First-principles data

optB88-vdW predicts that 2H-WSe2 in P63/mmc has a volume of 21.3 Å³/atom. As measured, it has a volume of 20.26 Å³/atom (diffraction).

PBE+D3(BJ) predicts that antifluorite sodium telluride has a calculated band gap of 2.16 eV.

rev-vdW-DF2 gives Ge2SbScTe5 in P3m1, No. 156 (+1.2% biaxial strain parallel to (0001)) a volume of 29.6 Å³/atom.

DFT (LDA) predicts that WC-type tungsten mononitride (uniaxial ε_[1-100] = +3.6%, ε_⊥ = 0) has a lowest optical phonon at the zone centre (negative if imaginary) of 432.3 cm⁻¹.

DFT (PBE) gives Ba3Mn4Si16 in I4/mmm a volume of 18.3 Å³/atom.

DFT (PBE) gives Zr2Ni2ZnGe in Amm2 (-1% uniaxial strain along [010]) a density of states within about 0.4 eV of the Fermi level of 0.979 states/eV per atom, a spin polarisation near the Fermi level of 8.05 %, a largest spin moment on one atom of 0.316 μB, an energy relative to the unstrained cell of 0.914 meV/atom and a uniaxial stress, positive in tension of -1.844 GPa.

DFT (PBE) predicts that CdCuSSe in Pmm2, No. 25 has a volume of 23.3 Å³/atom.

PBE0 gives BaFCl in P4/nmm a calculated band gap of 7.55 eV.

DFT (LDA) predicts that B2 AgMg in Pm-3m, No. 221 (remark: without LO-TO splitting) has a highest zone-center phonon of 217 cm-1.

DFT (PBE) predicts that NNb2O in R-3m, No. 166 has a density of states within about 0.2 eV of the Fermi level of 0.513 states/eV per atom and a mean Fermi velocity of 5.024 10⁵ m/s.

DFT (PBEsol) predicts that Cd3PbS4 in Amm2 has a volume of 27.0 Å³/atom.

GFN1-xTB (tight binding) gives Al2AsP in R3m, No. 160 (remark: without LO-TO splitting) a highest zone-center phonon of 419 cm-1.

SevenNet-l3i5 (machine-learned potential) predicts that AlMo3Nb3Pt in R3, No. 146 has a formation energy of -0.31 eV/atom.

hybrid DFT (HSE06) predicts that MnN3Th2 in C2/m, No. 12 has a calculated band gap of 0.00 eV.

DFT (r2SCAN) predicts that Cd2Hg3ZnTe6 in P3m1 (P3m1 order with 40% unlike pairs) has an energy relative to the P3m1 order with 20% unlike pairs of 0.952 meV/atom.

r2SCAN+rVV10 gives AgAu2Sn in Amm2, No. 38 a calculated band gap of 0.00 eV.